Calculated properties

When unstrained BaAg2SnS4 (I222) is measured, the volume is 24.78 Å³/atom (diffraction). When the barium silver tin sulfide BaAg<sub>2</sub>SnS<sub>4</sub> (I222) (-2.4% uniaxial strain along [010]) is calculated with HSE06 hybrid DFT, the mean atomic volume is 25.4 A^3/atom.